[revPBE+D3(BJ)] Al1 In1 N2 (R3m), +3% biaxial strain in the (0001) plane: theoretical minimum direct band gap = 1.008 eV; vs observed: Al0.5In0.5N (alloy, wurtzite, P63mc): optical gap = 2.56 eV (film, sputtered on sapphire, degenerate n-type 10^20-10^21 cm-3, Burstein-Moss shifted)
[B3LYP] Ba1 F6 Ge1 (R-3m): theoretical minimum direct band gap = 8.519 eV
[HSE06@PBE] InGaAlP3 (P3m1), +2.4% uniaxial strain along [0001], other dimensions held: theoretical minimum direct band gap = 1.817 eV
[PBE] cubic Mg2Si, -1% biaxial strain in the (110) plane (remark: doubtful: the gap is so narrow that the bands may be crossed or inverted): theoretical minimum direct band gap = 1.840 eV; vs observed: unstrained Mg2Si (fluorite, Fm-3m): smallest direct gap = 2.1 eV (Γ15 to Γ1 transition, from optical spectra)
[HSE06@PBE] alpha-Li2O, +2.4% biaxial strain in the (111) plane, other dimensions held: theoretical minimum direct band gap = 6.689 eV
[LDA] 3R-CuInO2: theoretical minimum direct band gap = 0.886 eV
[GW (G0W0@PBE)] Al3 N4 Sc1 (P3m1), on the lattice of GaAl3N4: theoretical minimum direct band gap = 4.438 eV
[HSE06@PBE] KTaO3 (Pm-3m), -2.4% biaxial strain in the (001) plane: theoretical minimum direct band gap = 4.592 eV; vs observed: unstrained KTaO3 (Pm-3m): smallest direct gap = 4.35 eV (single crystal, spectroscopic ellipsometry)